First-principles data

[LAK] zinc-blende GaP [F-43m]: theoretical band gap = 2.29 eV; vs experiment: band gap = 2.25 eV (zincblende, indirect)
[MS2] FeIrMn2 [Fm-3m], -1% [001] uniaxial strain: theoretical band gap = 0.00 eV
[HSE06@PBE] ordered K0.5Li0.5Ta0.5Nb0.5O3 [R3]: theoretical band gap = 5.89 eV
[PBE0@PBE] SnSSe [C2/m], +1% strain along the [010] axis, no transverse cell relaxation: theoretical band gap = 2.00 eV; vs experiment: SnSSe (alloy, P-3m1): band gap = 1.59 eV (nanostructure, diffuse reflectance)
[GW (G₀W₀@PBE)] ordered Hf0.75Ti0.25O2 [I-42m]: theoretical band gap = 5.35 eV
[HSE06@PBE] ordered Ge0.5Si2.5N4 [Pm], -2.25% (100) biaxial strain: theoretical band gap = 5.78 eV
[DFT (LDA)] NbTe2 [Pa-3]: theoretical band gap = 0.00 eV; vs experiment: NbTe2 (C2/m): band gap = 0 eV (a metal, no gap)
[DFT-PBE] BiSb3Se3Te3, sheet, +2.4% biaxial strain in its plane: theoretical band gap = 0.42 eV
[DFT (r2SCAN)] ZrVSi [P4/nmm], sheared by +4.5% between the [001] and [100] axes: theoretical band gap = 0.00 eV
[HSE06@PBE] ordered Cd0.5Zn0.5SnO3 [R3]: theoretical band gap = 2.64 eV
[DFT-PBEsol] ordered W0.5Mo0.5S2, two-dimensional crystal, +0.75% equibiaxial in-plane strain: theoretical band gap = 1.73 eV
[AM05] Pb2SnTiO6 [P4mm]: theoretical band gap = 2.28 eV
[DFT-PBEsol] MgSnS2 [P4/mmm], on the lattice of MgPbS2: theoretical band gap = 0.00 eV
[DFT (LDA)] Cu2InScO4 [P-3m1]: theoretical band gap = 0.90 eV
[HSEsol] Ti3SnS8, two-dimensional crystal: theoretical band gap = 0.42 eV
[DFT-PBE] GaTe, two-dimensional crystal: theoretical band gap = 1.57 eV
[DFT (LDA)] ZnGeO2 [P4/nmm], constrained to the SnGeO2 lattice: theoretical band gap = 1.13 eV
[HSE03] ScYO3 [Cm]: theoretical band gap = 5.25 eV; vs experiment: ScYO3 (amorphous): band gap = 6.0 eV (film)
[HSE06@PBE] ordered Cd0.5Zn0.5S [Pm], +1.5% biaxial strain in (001), no Poisson relaxation: theoretical band gap = 2.34 eV
[PBE+D3(BJ)] GaAl2PAs2 [I-4m2], +3% biaxial strain in (001), no Poisson relaxation: theoretical band gap = 1.10 eV
[DFT (LDA)] InGaPSb [P3m1], +2.4% biaxial strain in the (0001) plane, other dimensions held: theoretical band gap = 0.00 eV
[AM05] beta-quartz SiO2, +1.5% [1-100] uniaxial strain: theoretical band gap = 5.67 eV; vs experiment: unstrained SiO2 (hexagonal, P3121): band gap = 8.9 eV (direct)
[HSE06@PBE] GeSiN2O [Cc]: theoretical band gap = 5.42 eV
[DFT-PBEsol] ZrVSi2 [Pmn2_1], sheared by +3.6% between the [001] and [010] axes: theoretical band gap = 0.00 eV